Simulation summary

compound  symmetry  case  functional  result  observed
Li3BaNb4O12  Im-3, cubic  Au incorporated on the Li sublattice (AuLi), 1 in every 6 substituted  r2SCAN  lattice parameter a 7.779 angstrom; mean distance between the dopant and its 4 nearest neighbours 2.336 angstrom; volume change per atom 2.257 %  -
Ti6Co7Al16  Fm-3m, cubic  Ru incorporated on the Co sublattice (RuCo) (site 1 of 2), 1 in every 7 substituted  PBEsol  lattice parameter a 11.72 angstrom; mean distance between the dopant and its 8 nearest neighbours 2.460 angstrom; volume change per atom 1.530 %  -
La3Rh2In3  P-1, triclinic  -  r2SCAN  lattice parameter a 4.849 angstrom; b lattice parameter 5.181 angstrom; lattice parameter c 8.775 angstrom  -
ordered MoS0.25Se1.5Te0.25  P3m1, trigonal  -  r2SCAN+D3(BJ)  lattice parameter a 3.311 angstrom; lattice parameter c 26.15 angstrom  -
NbNi2  Fd-3m  Au substituting for Ni, 1 in 16  r2SCAN  lattice parameter a 6.805 angstrom; mean distance between the dopant and its 6 nearest neighbours 2.485 angstrom; volume change per atom 3.283 %  -
Sc12FeAl3  P4/mmm, tetragonal  Zr incorporated on the Sc sublattice (ZrSc) (site 2 of 5), 1 in every 24 substituted  PBEsol  lattice parameter a 4.354 angstrom; lattice parameter c 17.30 angstrom; mean distance between the dopant and its 12 nearest neighbours 3.063 angstrom; volume change per atom -0.262 %  -
Ca3Hf2ZrAs6  C2/m  -  r2SCAN  lattice parameter a 6.837 angstrom; b lattice parameter 11.84 angstrom; lattice parameter c 7.152 angstrom  -
ordered CaSe0.25Te0.75  Cmmm, orthorhombic  P incorporated on the Te sublattice (PTe) (site 2 of 2), 8.33% P-doped  r2SCAN  lattice parameter a 8.818 angstrom; b lattice parameter 12.48 angstrom; lattice parameter c 4.407 angstrom; mean distance between the dopant and its 6 nearest neighbours 2.934 angstrom; volume change per atom -1.788 %  -
Mg2LaPt  Cmcm, orthorhombic  -  r2SCAN  lattice parameter a 4.307 angstrom; b lattice parameter 10.48 angstrom; lattice parameter c 8.315 angstrom  -
Zr3RuO  -  (110)-oriented slab, ~9 Å thick, indexed on the ordered crystal's axes  PBEsol  lattice parameter a 5.871 angstrom; b lattice parameter 8.848 angstrom; average nearest-neighbor distance ⟨dNN⟩ 2.288 angstrom; thickness t measured between outermost atomic centres 8.257 angstrom  -
AlB2-type scandium diboride  -  -  r2SCAN  lattice parameter a 3.143 angstrom; lattice parameter c 3.526 angstrom  a = 3.146, c = 3.518 Å (hexagonal)
K2YSbSe4  P2/m, monoclinic  -  r2SCAN  lattice parameter a 7.326 angstrom; b lattice parameter 4.199 angstrom; lattice parameter c 7.978 angstrom  -
Cs2PdI2Br4  I4/mmm, tetragonal  Te incorporated on the Br sublattice (TeBr), 1 in every 16 substituted  r2SCAN  lattice parameter a 8.556 angstrom; lattice parameter c 9.131 angstrom; d_avg (doped site to nearest atom) 2.599 angstrom; volume change per atom 0.706 %  -
CuZrP2  P4/nmm  Co substituting for Cu, 1 in 8  r2SCAN  lattice parameter a 3.594 angstrom; lattice parameter c 9.250 angstrom; mean distance between the dopant and its 8 nearest neighbours 2.439 angstrom; volume change per atom -0.878 %  -
ordered In0.125Ga0.875Se0.625S0.375  P1, triclinic  Te incorporated on the S sublattice (TeS) (site 3 of 3), 1 in every 6 substituted  r2SCAN+D3(BJ)  lattice parameter a 3.745 angstrom; b lattice parameter 6.498 angstrom; lattice parameter c 16.63 angstrom; mean distance between the dopant and its 3 nearest neighbours 2.706 angstrom; volume change per atom 2.741 %  -
Zr5Ti2N7  R-3m, rhombohedral  -  r2SCAN  lattice parameter a 3.182 angstrom; lattice parameter c 54.30 angstrom  -
Sr2IrNi  R3m  Ru substituting for Ir, 1 in 7  r2SCAN  lattice parameter a 4.177 angstrom; lattice parameter c 24.32 angstrom; mean distance between the dopant and its 3 nearest neighbours 2.350 angstrom; volume change per atom -0.361 %  -
Mg2CeSi2  P4/mmm, tetragonal  -  PBEsol  lattice parameter a 4.165 angstrom; lattice parameter c 5.789 angstrom  a = 4.25, c = 5.765 Å (diffraction)
CaPtF6  R-3  Al substituting for Pt, 1 in 4  r2SCAN  lattice parameter a 5.201 angstrom; lattice parameter c 14.64 angstrom; mean distance between the dopant and its 6 nearest neighbours 1.821 angstrom; volume change per atom -2.366 %  -
Ag2Cu3  P42/m  Fe substituting for Cu (next to 6 Ag and 6 Cu), 1 in 18  PBEsol  lattice parameter a 5.943 angstrom; lattice parameter c 3.835 angstrom; mean distance between the dopant and its 12 nearest neighbours 2.675 angstrom; volume change per atom 0.158 %  -
Hg3ZrSe2Br6  P21/c, monoclinic  Al incorporated on the Hg sublattice (AlHg) (site 1 of 2), 16.7% Al-doped  r2SCAN  lattice parameter a 6.928 angstrom; b lattice parameter 7.434 angstrom; lattice parameter c 13.95 angstrom; mean distance between the dopant and its 2 nearest neighbours 2.525 angstrom; volume change per atom -3.968 %  -
CsCl-type ruthenium monosilicide  -  Mn incorporated on the Ru sublattice (MnRu), 1 in every 16 substituted  r2SCAN  lattice parameter a 2.904 angstrom; mean distance between the dopant and its 8 nearest neighbours 2.449 angstrom; volume change per atom -0.996 %  -
Pd5Cu4  I4/mmm, tetragonal  -  r2SCAN  lattice parameter a 8.114 angstrom; lattice parameter c 3.693 angstrom  -
Pd2CuAl4  P4/mmm, tetragonal  -  r2SCAN  lattice parameter a 4.216 angstrom; lattice parameter c 5.950 angstrom  -
Ca3Pt4Ga2  C2/m, monoclinic  -  r2SCAN  lattice parameter a 10.44 angstrom; b lattice parameter 4.241 angstrom; lattice parameter c 8.671 angstrom; calculated density 9.157 g/cm³; average nearest-neighbor distance ⟨dNN⟩ 2.689 angstrom; ∠(a, c) of the conventional cell 100.8 °  -
CuBS2  I-42d, tetragonal  O incorporated on the S sublattice (OS), 1 in every 16 substituted  r2SCAN  lattice parameter a 5.003 angstrom; lattice parameter c 8.889 angstrom; mean distance between the dopant and its 2 nearest neighbours 1.423 angstrom; volume change per atom -1.104 %  -
La2HfZrO7  Imma  -  r2SCAN  lattice parameter a 7.630 angstrom; b lattice parameter 7.636 angstrom; lattice parameter c 10.79 angstrom  -
GeSiC  I-4m2, tetragonal  P incorporated on the Si sublattice (PSi), 1 in every 10 substituted  r2SCAN  lattice parameter a 3.378 angstrom; lattice parameter c 14.64 angstrom; mean distance between the dopant and its 2 nearest neighbours 1.927 angstrom; volume change per atom -0.410 %  -
indium disilicate  C2/m, monoclinic  Ti incorporated on the Si sublattice (TiSi), 1 in every 6 substituted  r2SCAN  lattice parameter a 6.615 angstrom; b lattice parameter 8.702 angstrom; lattice parameter c 4.800 angstrom; mean distance between the dopant and its 4 nearest neighbours 1.804 angstrom; volume change per atom 2.271 %  -
Na2NbVS4  P-6m2, hexagonal  Hf incorporated on the vanadium sublattice (Hf_V), 1 in every 4 substituted  r2SCAN  lattice parameter a 3.408 angstrom; lattice parameter c 14.04 angstrom; mean distance between the dopant and its 6 nearest neighbours 2.523 angstrom; volume change per atom 2.826 %  -
Nb2Se  -  (100)-oriented slab, ≈14-Å-thick layer  PBEsol  lattice parameter a 3.395 angstrom; b lattice parameter 9.259 angstrom; average nearest-neighbor distance ⟨dNN⟩ 2.651 angstrom; thickness t measured between outermost atomic centres 11.82 angstrom  -
Cs2Rh2NiS4  Fmmm, orthorhombic  -  PBEsol  lattice parameter a 5.834 angstrom; b lattice parameter 10.23 angstrom; lattice parameter c 14.81 angstrom; calculated density 4.948 g/cm³; average nearest-neighbor distance ⟨dNN⟩ 2.493 angstrom; minimum interatomic distance 2.191 angstrom  -